Task: estimate the PET-OMAD-S (machine-learned potential) result for Ga5As2Sb3 (R-3m).
Answer: volume 21.3 Å³/atom

Task: estimate the PBEsol result for Ba<sub>4</sub>Zr<sub>3</sub>Te<sub>10</sub> (I4/mmm, tetragonal).
Answer: volume 35.6 Å³/atom

Q: What does r2SCAN give for Pb<sub>2</sub>MgZnS<sub>4</sub> (Pmm2, orthorhombic)?
A: The volume is 21.9 Å³/atom.

Task: estimate the PBEsol result for Sc<sub>2</sub>O<sub>3</sub> (Pbcn, orthorhombic).
Answer: volume 11.2 Å³/atom
Experiment gives Sc2O3 (Ia-3) a volume of 11.96 Å³/atom (diffraction).

Q: What does r2SCAN give for MgCoPtIn (P4/mmm)?
A: The volume is 15.3 Å³/atom.

Q: What does r2SCAN give for RuZrWN2 (R3m)?
A: The volume is 12.1 Å³/atom.

Task: estimate the r2SCAN+D3(BJ)-ATM result for C<sub>10</sub>H<sub>8</sub>N<sub>2</sub>S<sub>2</sub> (P2<sub>1</sub>/c, monoclinic) (at 4 GPa).
Answer: volume 8.9 Å³/atom
When C10H8N2S2 (P21/c) at ambient pressure is measured, the volume is 10.94 Å³/atom (153 K, diffraction).

Task: estimate the r2SCAN0 result for MgCdS2 (P4/mmm) (at 3 GPa).
Answer: volume 18.3 Å³/atom

Q: What does r2SCAN give for Hf<sub>2</sub>V<sub>3</sub>Co (R-3m, rhombohedral) (at 5 GPa)?
A: The volume is 15.0 Å³/atom.

Q: What does HSE06 give for MgGeAs2 (I-42d) (+1.2% biaxial strain in the (100) plane)?
A: The volume is 24.9 Å³/atom.

Task: estimate the r2SCAN result for MoW<sub>2</sub>Ge (Ama2, orthorhombic).
Answer: volume 15.2 Å³/atom

Task: estimate the rVV10 result for ReTa2S4Se2 (No. 156).
Answer: volume 20.8 Å³/atom

Q: What does rev-vdW-DF2 give for Mo<sub>3</sub>Se<sub>4</sub>Te<sub>2</sub> (P3m1, trigonal) (at 3 GPa)?
A: The volume is 21.4 Å³/atom.

Task: estimate the SevenNet-l3i5+D3(BJ) (machine-learned potential) result for Zn<sub>2</sub>In<sub>2</sub>S<sub>5</sub> (R3m, rhombohedral) (-0.75% biaxial strain in the (11-20) plane).
Answer: volume 21.9 Å³/atom
Experiment gives unstrained Zn2In2S5 (R3m) a volume of 22.00 Å³/atom (diffraction).

Task: estimate the SevenNet-0 (machine-learned potential) result for Y<sub>4</sub>Hf<sub>3</sub>Zr<sub>3</sub>O<sub>18</sub> (Cm, monoclinic) (at 2.5 GPa).
Answer: volume 14.3 Å³/atom

Q: What does PBEsol give for FeCoPd<sub>6</sub> (P4/mmm, tetragonal)?
A: The volume is 13.9 Å³/atom.